{"compound": "Ga₅InP₆", "space_group": "#25", "method": "PBEsol", "bulk modulus K [GPa]": 81}
{"compound": "ZrO2", "space_group": "P42/nmc", "method": "LDA", "theoretical energy band gap [eV]": 3.98, "experimental value": "band gap 5.8 eV (tetragonal)"}
{"compound": "NbAlC", "space_group": "P4/nmm", "system": "(110) surface, 11.1 Å film", "method": "HSE06", "DOS near EF (about ±0.2 eV) [states/eV per atom]": 0.365}
{"compound": "Zr₃SiC", "space_group": "#63", "method": "BEEF-vdW", "DOS near EF (about ±0.4 eV) [states/eV per atom]": 0.650}
{"compound": "Pd₂Sr₃As₃", "space_group": "#11", "system": "neutral arsenic on the palladium site, 32-atom host supercell, chemical potentials taken from the elemental phases", "method": "PBEsol", "defect formation enthalpy ΔHf [eV]": 1.03}
{"compound": "perovskite gadolinium manganite", "method": "r2SCAN", "remark": "not the ground state", "atomic volume [A^3/atom]": 11.4, "experimental value": "volume 11.59 Å³/atom (diffraction)"}
{"compound": "AlLiK₂P₂", "space_group": "#72", "method": "HSE06", "electron band mass [m_e]": 0.53}
{"compound": "(11-20)-oriented Bi₂Sn₂Cu₃Au surface", "space_group": "#156", "system": "slab thickness = 6.4 Å", "method": "PBEsol", "electron work function [eV]": 4.35}